| Compound | Symmetry | System | Method | Remark | Result | lab value |
|---|---|---|---|---|---|---|
| γ-NOTa | - | -1.6% biaxial strain in the (001) plane | DD-r2SCANH | - | calculated direct band gap 3.927 eV | unstrained NOTa (C2/m): smallest direct gap = 2.59 eV (powder, optical) |
| Mg2Sc2Au3Zn | P-4m2 | - | PBEsol | - | mean density of states in a window of roughly ±0.2 eV centred on E$_{F}$ 0.510 states/eV per atom; polycrystalline shear modulus in the Voigt-Reuss-Hill approximation 40.96 GPa; VRH-averaged elastic modulus E 108.0 GPa; elastic tensor component C$_{11}$ 166.3 GPa; elastic tensor component C$_{12}$ 46.06 GPa; elastic tensor component C$_{13}$ 83.85 GPa | - |
| tetragonal Mg$_{5}$SSe$_{4}$ | I4/mmm, #139 | +0.75% biaxial strain in the (001) plane | PBEsol | - | calculated direct band gap 2.002 eV | - |
| orthorhombic CSi | Imm2, #44 | -1.5% biaxial strain in the (001) plane | HSE06 | - | calculated electronic band gap 1.16 eV | unstrained CSi (4H, P63mc): band gap = 3.23 eV (approximate) |
| Ta2Ti2CN3 | Pm | - | LDA | doubtful: it includes the strain energy of another functional's geometry | formation energy from the elements -1.33 eV atom⁻¹ | - |
| monoclinic Ag$_{2}$CuO$_{6}$Pd$_{3}$ | P2/m, #10 | on the lattice of Pd3Ag2AuO6 | r2SCAN | - | mean density of states in a window of roughly ±0.4 eV centred on E$_{F}$ 0.432 states/eV per atom | - |
| monoclinic AsSe$_{2}$ | C2/m, #12 | - | HSE06+D3(BJ) | - | minimum optical phonon frequency ω$_{min}$ at the Γ point (imaginary modes negative) -94.46 cm-1 | - |
| hexagonal BeKSb | P6$_{3}$/mmc, #194 | - | PET-OMat-S (machine-learned potential) | - | minimum optical phonon frequency ω$_{min}$ at the Γ point (imaginary modes negative) 44.27 cm-1 | - |
| tetragonal MoPdZr$_{2}$ | P4/mmm, #123 | - | MACE-MPA-0 (machine-learned potential) | - | formation energy from the elements -0.41 eV atom⁻¹ | - |
| trigonal Ba$_{2}$CaSe$_{3}$ | P-3m1, #164 | - | SevenNet-l3i5 (machine-learned potential) | - | minimum optical phonon frequency ω$_{min}$ at the Γ point (imaginary modes negative) 54.15 cm-1 | - |
| monoclinic Mo$_{3}$Pt | P2/m, #10 | - | PBEsol | - | mean density of states in a window of roughly ±0.2 eV centred on E$_{F}$ 0.853 states/eV per atom; average electron speed at the Fermi level 3.896 10⁵ m/s | - |
| rhombohedral BGaP$_{2}$ | R3m, #160 | +3% uniaxial strain along [1-100] | HSE06+D3(BJ) | - | calculated electronic band gap 1.04 eV | - |
| BaSrIn2 | P4/mmm | - | PBEsol | - | direction-averaged resistivity scaling figure of merit (ρ$_{0λ}$) 18.43 10⁻¹⁶ Ω m²; ρλ perpendicular to the c-axis 15.03 10⁻¹⁶ Ω m²; ρλ along the c-axis 33.59 10⁻¹⁶ Ω m²; ν (Hill average) 0.256; v$_{L}$ (polycrystal) 3.069 km s⁻¹; isotropic aggregate V$_{S}$ 1.758 km s⁻¹ | - |
| orthorhombic Al$_{3}$RuTaTi | Amm2, #38 | - | HSE06 | without LO-TO splitting | highest optical phonon frequency at Γ 375 cm-1 | - |
| orthorhombic LaMg$_{2}$Pd$_{2}$Si$_{4}$Y | C222, #21 | - | WC | - | mean density of states in a window of roughly ±0.4 eV centred on E$_{F}$ 0.256 states/eV per atom | - |
| tetragonal AgAlMg$_{2}$S$_{4}$ | I-42m, #121 | - | r2SCAN | - | formation energy from the elements -1.30 eV atom⁻¹ | - |
| orthorhombic Fr$_{2}$S$_{2}$Se | Cmc2$_{1}$, #36 | - | DD-r2SCANH | - | calculated electronic band gap 3.05 eV | - |
| tetragonal FrK$_{2}$O$_{4}$Ta | I-42m, #121 | - | PET-MAD-S 1.6 (machine-learned potential) | - | minimum optical phonon frequency ω$_{min}$ at the Γ point (imaginary modes negative) 49.95 cm-1 | - |
| tetragonal AgLu$_{2}$Pd | P4/mmm, #123 | +1.5% uniaxial strain along [110], other dimensions held | r2SCAN | without LO-TO splitting | highest optical phonon frequency at Γ 125 cm-1 | - |
| monoclinic SSeTl$_{4}$ | C2/m, #12 | - | r2SCAN-L | doubtful: it includes the strain energy of another functional's geometry | formation energy from the elements -0.44 eV atom⁻¹ | - |
| cubic AsBaO$_{3}$ | Fm-3m, #225 | - | PBEsol | - | bulk modulus 149 GPa | - |
| triclinic AsHg$_{2}$I$_{2}$ | P-1, #2 | at 4 GPa | rVV10 | without LO-TO splitting | highest optical phonon frequency at Γ 238 cm-1 | - |
| tetragonal In$_{2}$N$_{4}$SnZn | I-42m, #121 | - | MACE-MPA-0+D3(BJ) (machine-learned potential) | - | bulk modulus 139 GPa | - |
| orthorhombic AlMnSn | Pnma, #62 | -0.8% biaxial strain in the (001) plane | PBEsol | - | atomic volume 15.1 Å³/atom | - |
| hexagonal CCsFO$_{3}$Sr | P-6m2, #187 | +1.5% biaxial strain in the (11-20) plane | r2SCAN | without LO-TO splitting | highest optical phonon frequency at Γ 1448 cm-1 | - |
| hexagonal In$_{3}$Ir$_{2}$Zr$_{3}$ | P-62m, #189 | - | r2SCAN | - | mean density of states in a window of roughly ±0.2 eV centred on E$_{F}$ 0.321 states/eV per atom | - |
| Ba2FeO2F2 | I4/mmm | - | HSE06 | - | polycrystalline shear modulus in the Voigt-Reuss-Hill approximation 37.84 GPa; VRH-averaged elastic modulus E 98.87 GPa; elastic tensor component C$_{11}$ 129.4 GPa; elastic tensor component C$_{12}$ 88.82 GPa; elastic tensor component C$_{13}$ 50.45 GPa; elastic tensor component C$_{33}$ 132.9 GPa | - |
| wurtzite MnTe | - | - | r2SCAN+rVV10 | not the ground state | largest local magnetic moment (spin contribution) 4.628 μB | MnTe (P63/mmc): ordered moment = 4.62 μB (for Mn, at 2 K, by neutron diffraction, on a single crystal) |
| rhombohedral Cd$_{5}$PbSSe$_{5}$ | R3, #146 | - | PET-MAD-S 1.6 (machine-learned potential) | - | formation energy from the elements -0.69 eV atom⁻¹ | - |
| RhCu2 | Fd-3m | - | r2SCAN | - | atomic volume 12.3 Å³/atom | - |
| monoclinic CuS$_{2}$Y | P2/m, #10 | - | r2SCAN | - | hole conductivity effective mass (directional harmonic mean) 0.563 m0 | - |
| hcp Al | P63/mmc | +0.8% uniaxial strain along [0001] | vdW-DF2 | - | minimum optical phonon frequency ω$_{min}$ at the Γ point (imaginary modes negative) 113.1 cm-1 | - |